## Cs2PtC2H2 (space group #12)
r2SCAN meta-GGA results
formation energy: -0.2 eV/atom

## K3Nb6SBr17 (space group #15)
HSE06 hybrid DFT results
theoretical band gap: 0.8 eV

## wolframite-type MnMoO4 (space group P2/c)
r²SCANh results
theoretical least direct gap: 2.34 eV
density: 5.28 g/cm³
energy above competing phases: -89 meV/atom
measured: MnMoO4 (C2/m): density = 4.05 g/cm³

## Fe5AlSi4 (space group #123)
r2SCAN meta-GGA results
mean energy of a set of vacancies: 1.30 eV

## hexagonal Sb2Te
r²SCAN+rVV10 results
shear modulus: 23 GPa
Young's modulus: 58 GPa

## Ba2In7Ge (space group #115), (0 0 1) face
r2SCAN meta-GGA results
remark: on the first side of (001), N next to Ba, H to In
energy of NH3's fragments side by side in r2SCAN: -0.14 eV

## Tb2TiAl9 (space group #123), (0 0 1) face
r2SCAN meta-GGA results
surface energy: 1.3 J/m2

## Zr3V3C (space group #227), compare: mixture
PBEsol against the same mixture relaxed again results
energy in PBEsol above the mixture of its competing phases: 78 meV per atom

## Mg2GaSbN4 (space group #31)
HSE06 hybrid DFT results
theoretical least direct gap: 2.70 eV
density: 4.81 g/cm³

## TbFe8Al4 (space group #139)
r2SCAN meta-GGA results
density: 6.52 g/cm³
energy above competing phases: 81 meV/atom
states at Fermi level: 0.60 per eV per atom

## La3Sb5O12 (space group I-43m), Mg on Sb's site
the study of a defect (r²SCAN, against HSE06's band edges, with one trapped carrier's self-interaction removed) results
defect's formation energy in mid-gap, under the growth that favours it: 1.57 eV
defect's formation energy in mid-gap on its cheapest site, under the growth that favours it: 0.89 eV

## Pb3(AsO4)2 (space group #14)
HSE06 hybrid DFT results
theoretical band gap: 4.7 eV

## Ba8La15ScO32 (space group R-3m)
HSE06 hybrid DFT results
volume: 20 Å³/atom

## Nd3FeGaSe7 (space group #173)
r2SCAN meta-GGA results
formation energy: -1.6 eV/atom

## Cu(IO3)2 (space group #4), (0 1 1) face
r²SCAN+U+rVV10 results
remark: may be polar
surface energy: 0.7 J/m2

## CaAgP (space group P-62m)
r2SCAN meta-GGA results
density: 4.98 g/cm³
energy above competing phases: -21 meV/atom
cohesive energy: 3.66 eV/atom

## Sr2MnTiO6 (space group #225)
r²SCAN+U results
formation energy: -3.0 eV/atom

## AgHg2AlS4 (space group #121), Na at an interstitial site (Na_i)
the study of a defect (r²SCAN, against HSE06's band edges) results
defect's formation energy in mid-gap, under the growth that favours it: 0.57 eV
interstitial's formation energy in mid-gap, from its element: -1.47 eV

## chalcopyrite BeSnAs2, (1 1 0) face
r2SCAN meta-GGA results
remark: on (110), S nearest to Sn, H to As
barrier to splitting adsorbed H2S in the try's functional: 0.02 eV
transition-state energy for splitting H2S in the try's functional: -0.80 eV

## Ag2HgSnSe2S2 (space group P1)
r²SCAN+rVV10 results
magnetic moment: 0.0 μB/atom

## CaNb2O4 (space group #57)
a hybrid's calculation of manganese's light (HSE06 ΔSCF on r²SCAN+U's structure, scaled to measurement) results
energy of Mn²⁺'s emission: 1.872 eV

## CuBe4Al (space group F-43m)
r2SCAN meta-GGA results
formation energy: -0.1 eV/atom

## Ta2BS (space group #194), (0001) face
RPBE results
adsorption energy of whole N2 in RPBE: -0.18 eV

## chalcopyrite MgSiAs2
RPBE results
remark: −0.17 eV on another face
adsorption energy of H by RPBE: 0.13 eV

## CuPdO2 (space group P42/mmc)
r2SCAN meta-GGA results
density: 7.22 g/cm³
energy above competing phases: 24 meV/atom
cohesive energy: 4.11 eV/atom

## CaScBi (space group I4/mmm)
r2SCAN meta-GGA results
remark: the magnetic order is undecided
magnetic moment: 0.3 μB/atom

## Bi3Mn2O6Cl (space group P2/c)
r²SCAN+U+rVV10 results
formation energy: -1.6 eV/atom

## Y2AgSe (space group #63)
r2SCAN meta-GGA results
shear modulus: 33 GPa
Young's modulus: 86 GPa

## NbV3Te8 (space group #187)
r²SCAN+rVV10 results
energy of the cheapest swap of two unlike atoms: -0.10 eV

## AgHg2BSe4 (space group I-4)
G0W0 with spin-orbit coupling results
theoretical band gap: 0.4 eV

## Ca2MgO3 (space group #164), Cu substitutional on Mg (CuMg)
the study of a defect (r²SCAN, against HSE06's band edges) results
defect's formation energy in mid-gap, under the growth that favours it: 0.53 eV
defect's formation energy in mid-gap on its cheapest site, under the growth that favours it: 0.53 eV

## CaZn2Al2 (space group #139), (2 1 3) face
r2SCAN meta-GGA results
work function: 3.6 eV